Q: What does DFT (PBEsol) give for ordered Ta0.5Nb0.5N (P3m1, No. 156)?
A: The volume per atom is 12.8 Å³ per atom.

Q: What does PBE+U give for K3CrGe2O7 (C2/c, No. 15)?
A: The volume per atom is 18.1 Å³ per atom.

Q: What does DFT (r2SCAN) give for Nb3V2CN4 (Amm2, No. 38) (+4.5% (010) biaxial strain)?
A: The volume per atom is 10.8 Å³ per atom.

Task: estimate the GFN1-xTB (tight binding) result for InGa5P3As3 (Pm, No. 6).
Answer: volume per atom 23.4 Å³ per atom

Task: estimate the DFT-LDA result for Mo3InTe3 (P63/m, No. 176).
Answer: volume per atom 24.3 Å³ per atom

Q: What does DFT (PBE) give for CoNi3Si8 (P4/mmm, No. 123) (+2% (001) biaxial strain)?
A: The volume per atom is 13.4 Å³ per atom.

Q: What does DFT (PBE) give for ordered In0.5Al1.5O3 (Cm, No. 8)?
A: The volume per atom is 10.7 Å³ per atom.

Measurements on Pt (Fm-3m) find a volume of 15.09 Å³/atom (diffraction).
Task: estimate the revPBE result for Pt.
Answer: volume per atom 15.8 Å³ per atom

Task: estimate the PET-OMAD-S (machine-learned potential) result for ordered Cs0.25Rb0.75Au (P4/mmm, No. 123) (P4/mmm ordering, 50% unlike pairs).
Answer: volume per atom 33.6 Å³ per atom

Task: estimate the optB88-vdW result for Hf2ZrTiSe8 (P-3m1, No. 164) (-2.4% (0001) biaxial strain).
Answer: volume per atom 24.2 Å³ per atom

In experiments on Zr2Ag (I4/mmm), the volume is 21.08 Å³/atom (diffraction).
Task: estimate the EAM (force field) result for Zr2Ag (I4/mmm, No. 139) (remark: doubtful: it relaxed to a cell whose proportions differ from the given one's by over 8%).
Answer: volume per atom 21.4 Å³ per atom

Experiment gives unstrained BaTiO3 (R3m) a volume of 12.83 Å³/atom (diffraction).
Q: What does DFT (PBEsol) give for rhombohedral BaTiO3 (R3m, No. 160) (uniaxial strain ∥ [0001]: -4.5%)?
A: The volume per atom is 12.4 Å³ per atom.

Task: estimate the MACE-MPA-0 (machine-learned potential) result for GaSc2N3 (P3m1, No. 156).
Answer: volume per atom 13.5 Å³ per atom

Experimentally, Gd2O3 (Ia-3) has a volume of 15.80 Å³/atom (293 K, diffraction).
Q: What does DFT (PBEsol) give for Gd2O3 (P-4m2)?
A: The volume per atom is 15.9 Å³ per atom.

Task: estimate the r2SCAN+rVV10+SOC result for β-InSe (P63/mmc, No. 194).
Answer: volume per atom 29.6 Å³ per atom

Task: estimate the SevenNet-0 (machine-learned potential) result for ordered MgSe0.5Te0.5 (Pmn21, No. 31).
Answer: volume per atom 30.4 Å³ per atom

Q: What does DFT (PBE) give for Nb2CN (P4/mmm) (+4.5% uniaxial strain along [100])?
A: The volume per atom is 11.2 Å³ per atom.

Q: What does DFT-LDA give for ordered GaTe0.5Se0.5 (P3m1, No. 156) (-0.8% (0001) biaxial strain)?
A: The volume per atom is 25.7 Å³ per atom.

Q: What does PET-OMat-S (machine-learned potential) give for Pb2CdS2Se (P-3m1, No. 164)?
A: The volume per atom is 25.8 Å³ per atom.

Task: estimate the CHGNet 0.3.0 (machine-learned potential) result for Ba2FeNbO6 (P4/mmm, No. 123) (+1.5% (001) biaxial strain).
Answer: volume per atom 14.2 Å³ per atom

Experimentally, Ag2O (Pn-3m) has a volume of 17.98 Å³/atom (diffraction).
Task: estimate the DFT (PBEsol) result for cuprite-type Ag2O.
Answer: volume per atom 17.4 Å³ per atom

Q: What does DFT (PBE) give for ScTlS2 (P63/mmc, No. 194) (+2.4% (10-10) biaxial strain)?
A: The volume per atom is 24.3 Å³ per atom.

Experiment gives Li4PbO4 (Cmcm) a volume of 10.99 Å³/atom (diffraction).
Q: What does MACE-MPA-0 (machine-learned potential) give for Li4PbO4 (Cmcm)?
A: The volume per atom is 11.5 Å³ per atom.

Task: estimate the DFT (PBE) result for InAlSbAs (Pmm2, No. 25).
Answer: volume per atom 29.7 Å³ per atom